| compound | space group | case | functional | remark | result | measured |
|---|---|---|---|---|---|---|
| tetragonal yttrium scandium indium nitride (YScInN₃) | I4mm, tetragonal | -0.8% equibiaxial strain in (001) | DSH | - | theoretical band gap E_g 1.87 eV | - |
| tetragonal beryllium silver titanium selenide (BeAg₂TiSe₄) | I-42m, tetragonal | - | WC | - | hole effective mass (harmonic mean over directions) 1.597 m₀ | - |
| antifluorite dirubidium oxide | - | - | PBEsol | - | atomic volume 25.1 Å3/atom | volume = 25.52 Å³/atom (diffraction) |
| AlRu | P4/mmm | - | LDA | - | average DOS within approximately ±0.4 eV of the Fermi level 0.729 states/eV per atom | - |
| rhombohedral yttrium gold oxide (YAuO₂) | R-3m, rhombohedral | - | PBEsol | - | total (electronic + ionic) dielectric constant 12.1 | - |
| trigonal SrAs₂O₆ | P-31m, trigonal | - | HSE06 | doubtful: it includes the strain energy of another functional's geometry | formation energy -1.83 eV per atom | - |
| orthorhombic ordered Ge₀.₇₅Si₀.₂₅ | Pmma, orthorhombic | -3% equibiaxial strain in (010) | Tersoff (force field) | - | E_strain 24.21 meV atom⁻¹; average in-plane stress (tensile positive) -6.157 GPa | - |
| cubic Mn-Fe-Sn compound MnFeSn₂ | Fm-3m, cubic | - | PET-OMat-S (machine-learned potential) | - | frequency of the lowest Γ-point optical mode (negative values denote imaginary frequencies) 150.0 1/cm | - |